Q: What does PET-OMat-S (machine-learned potential) give for SrMnNiGe₂ [I4̄m2]?
A: The K0 is 57 GPa.

Q: What does PBEsol give for Hf₂Ta₃NbW₂Si₄ [Pm]?
A: The K0 is 215 GPa.

Q: What does SevenNet-l3i5 (machine-learned potential) give for LaAuZn₂In [I4̄m2]?
A: The K0 is 71 GPa.

Task: estimate the PBEsol result for MgBePb₂P₄ [I4̄].
Answer: K0 61 GPa

Task: estimate the PET-OMat-S (machine-learned potential) result for InGa₄As₄Sb [Cm].
Answer: K0 53 GPa

Q: What does PET-MAD-S 1.6 (machine-learned potential) give for La₂VAsO₈ [I4̄m2]?
A: The K0 is 109 GPa.

Task: estimate the PBEsol result for CaMg₂Al₂N₄ [Cm].
Answer: K0 133 GPa

Q: What does PBEsol give for SrPtIn [P6̄2m]?
A: The K0 is 73 GPa.

Task: estimate the PBEsol result for ZrMnZn₃Cu [R3m].
Answer: K0 130 GPa

Task: estimate the PET-MAD-S 1.6 (machine-learned potential) result for CsPbBr3 [Cmcm].
Answer: K0 17 GPa
Experiment gives CsPbBr3 (orthorhombic perovskite, Pnma) a bulk modulus of 17.5 GPa (300 K, high-pressure synchrotron powder XRD).

Task: estimate the PBEsol result for Zr₂PtGe₂ [C2/m].
Answer: K0 159 GPa

Q: What does PBEsol give for Pd3AsSe [C2/m]?
A: The K0 is 97 GPa.

Task: estimate the PET-OMat-S (machine-learned potential) result for SrAu₂AgAl₂ [P3̄m1].
Answer: K0 65 GPa

Task: estimate the PBEsol result for Pd₆Ag₂Cu₃ [R3̄m].
Answer: K0 176 GPa

Task: estimate the PBEsol result for YCoSb₂ [P4/nmm].
Answer: K0 84 GPa

Task: estimate the r²SCAN result for Ti₄Au₄AlTl₃ [P4̄3m].
Answer: K0 116 GPa